Calculations on a neutral Nb-site vacancy (V_Nb) in a sheet of WNbS4 (36-atom supercell) with GFN1-xTB (tight binding) yield a density of states within about 0.4 eV of the Fermi level of 0.558 states/eV per atom. Calculations on CoRuSi (space group No. 189) with revPBE yield a density of states within about 0.4 eV of the Fermi level of 1.045 states/eV per atom, a spin polarisation near the Fermi level of -43.17 % and a largest spin moment on one atom of 1.358 μB. Calculations on Al2CuAg (space group No. 160) with PW91 yield a density of states within about 0.4 eV of the Fermi level of 0.318 states/eV per atom. Calculations on neutral Ag on the Au site (Ag_Au) in Ag6AuPd (space group No. 123) (32-atom supercell) with WC yield a density of states within about 0.4 eV of the Fermi level of 0.251 states/eV per atom. Calculations on Ge-site Al (Al_Ge) in CGeSi6 (space group No. 156) (1 out of 4) with GGA-PBEsol yield a density of states within about 0.4 eV of the Fermi level of 0.139 states/eV per atom. With AM05, we obtain for a neutral Ru-site vacancy (V_Ru) in orthorhombic ruthenium diboride (24-atom supercell) a density of states within about 0.4 eV of the Fermi level of 0.269 states/eV per atom. With PBE+D3(BJ), we obtain for P substituting for Ge in SnGe (space group R-3m) (25% P) a density of states within about 0.4 eV of the Fermi level of 0.214 states/eV per atom. Calculations on Fe8SeSTe6 (space group Amm2) with GGA-PBE yield a density of states within about 0.4 eV of the Fermi level of 0.737 states/eV per atom, a spin polarisation near the Fermi level of 6.38 %, a largest spin moment on one atom of 1.933 μB and an energy of mixing from Fe4STe3 and Fe4SeTe3 in the I4mm structure of -0.206 meV/atom. With GGA-PBEsol, we obtain for a neutral La-site vacancy (V_La) in Hg2La (space group No. 191) (biaxial ε_∥ = -1% on (0001), 36 atoms/cell) a density of states within about 0.4 eV of the Fermi level of 0.706 states/eV per atom. Calculations on a neutral Ba-site vacancy (V_Ba) in Ag2BaAs2 (space group No. 139) (25-atom supercell) with PBE+D3(BJ) yield a density of states within about 0.4 eV of the Fermi level of 0.284 states/eV per atom. Calculations on Hf3Ti2MoN6 (space group P-62m) with GGA-PBEsol yield a density of states within about 0.4 eV of the Fermi level of 0.347 states/eV per atom. With GGA-PBEsol, we obtain for Sb-site Si (Si_Sb) (site 2 of 2) in In4PAsSb2 (space group No. 8) (doped with 12.5% silicon, biaxially strained by +3% in the ordered crystal's own (001) plane) a density of states within about 0.4 eV of the Fermi level of 0.126 states/eV per atom. With DFT-LDA, we obtain for In-site Zn (Zn_In) in Na3InO2 (space group No. 47) (1 out of 4) a density of states within about 0.4 eV of the Fermi level of 0.184 states/eV per atom. Calculations on O substituting for N (next to 2 Ti and 4 Zr) in Zr4TiCN4 (space group Immm) (25% O) with TPSS yield a density of states within about 0.4 eV of the Fermi level of 0.407 states/eV per atom. With r²SCAN+D3(BJ)-ATM, we obtain for Mo2W2TaN5 (space group No. 156) a density of states within about 0.4 eV of the Fermi level of 0.451 states/eV per atom. With PBE+D3(BJ), we obtain for palladium diarsenide (PdAs2) (space group No. 139) a density of states within about 0.4 eV of the Fermi level of 0.409 states/eV per atom. With r2SCAN meta-GGA, we obtain for a neutral B interstitial defect (B_i) in titanium monoselenide (TiSe) (space group No. 194) (36-atom supercell) a density of states within about 0.4 eV of the Fermi level of 0.592 states/eV per atom. With DFT-LDA, we obtain for a neutral Ni-site vacancy (V_Ni) in NiTiSi2 (space group No. 123) (32-atom supercell) a density of states within about 0.4 eV of the Fermi level of 0.461 states/eV per atom. Calculations on neutral Pt on the Ge site (Pt_Ge) in platinum digermanide (PtGe2) (space group No. 58) (24-atom supercell) with SCAN yield a density of states within about 0.4 eV of the Fermi level of 0.393 states/eV per atom. With GGA-PBEsol, we obtain for L1₀-ordered AuAg a density of states within about 0.4 eV of the Fermi level of 0.262 states/eV per atom, a Drude plasma energy (mean over directions) of 8.391 eV, a Drude plasma energy (in the basal plane) of 8.392 eV, a Drude plasma energy (along c) of 8.390 eV, a resistivity times mean free path, ρλ (mean over directions) of 9.335 10⁻¹⁶ Ω m² and a resistivity times mean free path, ρλ (in the basal plane) of 9.123 10⁻¹⁶ Ω m². Measurements on Au0.5Ag0.5 (alloy, Fm-3m) find a plasma energy of 9.02 eV (film, Drude term of a Drude plus two-critical-point model). Calculations on neutral Nb on the Mo site (Nb_Mo) (site 1 of 2) in Mo2WNbS8 (space group No. 1) (24-atom supercell) with GFN1-xTB (tight binding) yield a density of states within about 0.4 eV of the Fermi level of 0.417 states/eV per atom. With GGA-PBE, we obtain for Mo2W3N5 (space group No. 187) a density of states within about 0.4 eV of the Fermi level of 0.532 states/eV per atom. Calculations on a neutral Nb-on-Mo antisite (site 3 of 3) in NbMo3S8 (space group Pmm2) (24-atom cell) with GFN1-xTB (tight binding) yield a density of states within about 0.4 eV of the Fermi level of 0.514 states/eV per atom. With GGA-PBEsol, we obtain for Si-site Ga (Ga_Si) (site 3 of 4) in TiHfSi4 (space group No. 38) (x_Ga = 5%) a density of states within about 0.4 eV of the Fermi level of 0.256 states/eV per atom. With GGA-PBEsol, we obtain for a neutral Mo vacancy in MoNiP (space group P-62m) (27-atom cell) a density of states within about 0.4 eV of the Fermi level of 0.602 states/eV per atom. With r2SCAN meta-GGA, we obtain for Al-site Ga (Ga_Al) (next to 12 Al) in Al7Ni (space group No. 139) (x_Ga = 14.3%) a density of states within about 0.4 eV of the Fermi level of 0.325 states/eV per atom. Calculations on Nb-site Bi (Bi_Nb) in Nb2TaN3 (space group No. 187) (biaxial ε_∥ = +1.5% on (0001), doping level 1/8) with GGA-PBEsol yield a density of states within about 0.4 eV of the Fermi level of 0.204 states/eV per atom. With DFT-LDA, we obtain for neutral Pd on the Au site (Pd_Au) in AuPd (space group No. 166) (32-atom supercell) (remark: doubtful) a density of states within about 0.4 eV of the Fermi level of 0.714 states/eV per atom. With GFN1-xTB (tight binding), we obtain for a neutral Se-site vacancy (V_Se) (site 1 of 3) in Mo3NbS5Se3 (space group No. 156) (36-atom supercell) a density of states within about 0.4 eV of the Fermi level of 0.334 states/eV per atom. With GGA-PBEsol, we obtain for C-site P (P_C) (next to 4 Si) in WSiC2 (space group No. 156) ((0001) biaxial strain ε_∥ = -0.5% (ordered-cell indexing), 1 of 16 sublattice sites) a density of states within about 0.4 eV of the Fermi level of 0.322 states/eV per atom. With PW91, we obtain for InPdLi2 (space group No. 216) (remark: doubtful) a density of states within about 0.4 eV of the Fermi level of 0.373 states/eV per atom. Calculations on a neutral P-on-Sn antisite in rock-salt SnP (space group Fm-3m) (32-atom cell) with revPBE yield a density of states within about 0.4 eV of the Fermi level of 0.334 states/eV per atom.